PBEsol gives indium sulfide (In$_{2}$S$_{3}$) (C2/m, No. 12) (+3% biaxial strain in the (001) plane) (remark: without LO-TO splitting) a maximum zone-center phonon frequency (no LO-TO splitting) of 295 cm⁻¹. When unstrained In2S3 (tetragonal defect spinel, I41/amd) is measured, the highest zone-centre phonon is 367 cm⁻¹ (Raman scattering).
LDA predicts that CdCo$_{3}$Ge$_{2}$ (P6/mmm, No. 191) (remark: doubtful) has a spin polarisation in the vicinity of the Fermi level of -19.87 %.
r²SCAN gives MgCd$_{2}$BeS$_{4}$ (Pm, No. 6) a calculated smallest valence-to-conduction band gap at the same k-point of 2.473 eV.
r²SCAN predicts that Zr$_{2}$InAl (P4/mmm, No. 123) (+1% biaxial strain in the (100) plane) has a mean density of states in a window of roughly ±0.2 eV centred on E$_{F}$ of 0.640 states/eV per atom, an average Fermi velocity of 4.226 10⁵ m/s, a total energy per atom referenced to zero strain of 2.816 meV atom⁻¹ and an average in-plane stress (σ$_{xx}$ + σ$_{yy}$)/2 (tensile > 0) of 2.080 GPa.
HSE06 gives fergusonite lanthanum niobate (C2/c, No. 15) (-2% biaxial strain in the (010) plane) a calculated smallest valence-to-conduction band gap at the same k-point of 5.488 eV. In the lab, unstrained LaNbO4 (monoclinic fergusonite, C2/c) shows a band gap of 4.35 eV (powder, UV-vis diffuse reflectance).
PET-MAD-S 1.6 (machine-learned potential) predicts that TiMo5CuAg (Pmm2) has a formation energy from the elements of 0.23 eV per atom.
SevenNet-0 (machine-learned potential) gives sphalerite-type cadmium selenide a volume of 30.0 Å^3/atom. In the lab, CdSe (P63mc) shows a volume of 28.05 Å³/atom (diffraction).
PET-MAD-S 1.6 (machine-learned potential) gives KAg$_{3}$Se$_{2}$ (P$\bar{3}$m1, No. 164) a c$_{44}$ of 11.04 GPa, a Poisson's ratio from the Hill-averaged bulk and shear moduli of 0.271, a polycrystalline longitudinal elastic wave velocity v$_{l}$ of 2.369 km s⁻¹, a S-wave velocity of the polycrystalline material of 1.327 km s⁻¹ and a θ$_{D}$ from the mean sound velocity of 142.1 K.
B1WC predicts that MnZnSe$_{2}$ (P$\bar{4}$m2, No. 115) has a largest local spin magnetic moment μ$_{spin}$ of 4.251 μ_B.
GFN1-xTB (tight binding) gives AgBrCl (P21/m) (+1% uniaxial strain along [010]) (remark: doubtful: it relaxed to a cell whose proportions differ from the given one's by over 8%; without LO-TO splitting) a maximum zone-center phonon frequency (no LO-TO splitting) of 206 cm⁻¹.
PBEsol predicts that MgHgZn$_{2}$S$_{4}$ (P$\bar{4}$m2, No. 115) has a directionally averaged hole effective mass (harmonic mean) of 0.394 mₑ, an arithmetic mean of the Voigt and Reuss shear moduli of 23.66 GPa, an E$_{Hill}$ of 63.60 GPa, a c$_{11}$ of 107.3 GPa and a c$_{12}$ of 36.74 GPa.
revTPSS gives half-Heusler NbFeBi (F-43m) a CBM effective mass of 0.34 mₑ.
PBEsol gives CsCd$_{2}$BO$_{3}$Cl$_{2}$ (R32, No. 155) a volume of 26.4 Å^3/atom.
MACE-MPA-0 (machine-learned potential) predicts that Cs$_{5}$RbCl$_{2}$Br$_{4}$ (C2/m, No. 12) has an arithmetic mean of the Voigt and Reuss shear moduli of 5.27 GPa, an E$_{Hill}$ of 13.75 GPa, an ω$_{max}$(Γ) of the simulation cell of 109.7 cm⁻¹, a mixing energy relative to Cs$_{3}$ClBr$_{2}$ and Rb$_{3}$ClBr$_{2}$ in the Immm structure of 2.489 meV atom⁻¹, a Poisson's ratio from the Hill-averaged bulk and shear moduli of 0.305 and a polycrystalline longitudinal elastic wave velocity v$_{l}$ of 2.350 km s⁻¹.
HSE06 gives Zr$_{3}$Hf$_{2}$NbN$_{6}$ (P3m1, No. 156) a mean density of states in a window of roughly ±0.4 eV centred on E$_{F}$ of 0.283 states/eV per atom.
PET-MAD-S 1.6 (machine-learned potential) predicts that NbWTiC$_{3}$ (P3m1, No. 156) (on the lattice of NbWSiC3) (remark: without LO-TO splitting) has a maximum zone-center phonon frequency (no LO-TO splitting) of 763 cm⁻¹.
rSCAN predicts that MgCu2GeSe4 (I-42m) has a calculated smallest valence-to-conduction band gap at the same k-point of 0.446 eV.
M06-SX gives TaCu2Ga3 (P4/mmm) a calculated band gap of 0.00 eV.
r2SCAN+rVV10 predicts that MnFe$_{7}$ (Fm$\bar{3}$m, No. 225) has a total magnetic moment per atom of 2.92 μB/atom.
HSE06 predicts that PtRh3 (P4/mmm) has a mean density of states in a window of roughly ±0.2 eV centred on E$_{F}$ of 0.904 states/eV per atom and an average Fermi velocity of 5.570 10⁵ m/s.
PBEsol gives SrMoF6 (C2/m) (+1.5% biaxial strain in the (100) plane) a total magnetic moment per atom of 0.25 μB/atom.
WC gives barium aluminum tantalate (Ba$_{2}$AlTaO$_{6}$) (Fm$\bar{3}$m, No. 225) (at 15 GPa) a calculated smallest valence-to-conduction band gap at the same k-point of 3.704 eV.
r2SCAN+SOC gives Fr2CsRbPt2H4 (Amm2) a formation energy from the elements of -0.33 eV per atom.
HISS gives V$_{7}$W (I4/mmm, No. 139) a mean density of states in a window of roughly ±0.2 eV centred on E$_{F}$ of 0.805 states/eV per atom.
PET-OMat-S (machine-learned potential) predicts that Mg$_{3}$HgTe$_{4}$ (P$\bar{4}$3m, No. 215) (at 2 GPa) (remark: without LO-TO splitting) has a maximum zone-center phonon frequency (no LO-TO splitting) of 272 cm⁻¹.
HSE06 gives Sn$_{2}$AsS (R$\bar{3}$m, No. 166) a mean density of states in a window of roughly ±0.2 eV centred on E$_{F}$ of 0.431 states/eV per atom.
rVV10 gives seleninyl fluoride (SeOF$_{2}$) (P2$_{1}$/m, No. 11) (at 3 GPa) a minimum optical phonon frequency ω$_{min}$ at the Γ point (imaginary modes negative) of 84.51 cm⁻¹.
GAM predicts that MgPdCuSi (F-43m) has a bulk modulus B$_{0}$ of 144 GPa.
HISS gives In$_{2}$SbSe (P4/mmm, No. 123) (on the lattice of In2SbTe) a minimum optical phonon frequency ω$_{min}$ at the Γ point (imaginary modes negative) of -65.05 cm⁻¹.
PBEsol predicts that LuH$_{2}$Se$_{2}$Cl (P2$_{1}$/m, No. 11) has a minimum optical phonon frequency ω$_{min}$ at the Γ point (imaginary modes negative) of -115.3 cm⁻¹, a mean high-frequency relative permittivity of 5.109 and a direction-averaged n(0) of 2.260.
PBEsol predicts that Sc$_{2}$Cu$_{3}$Ga (R$\bar{3}$m, No. 166) has a mean density of states in a window of roughly ±0.2 eV centred on E$_{F}$ of 0.680 states/eV per atom, an arithmetic mean of the Voigt and Reuss shear moduli of 57.80 GPa, an E$_{Hill}$ of 148.7 GPa, a c$_{11}$ of 201.4 GPa, a c$_{12}$ of 71.00 GPa and a c$_{13}$ of 74.46 GPa.
LDA gives Mg2Al2Se5 (P-3m1) a volume of 22.7 Å^3/atom.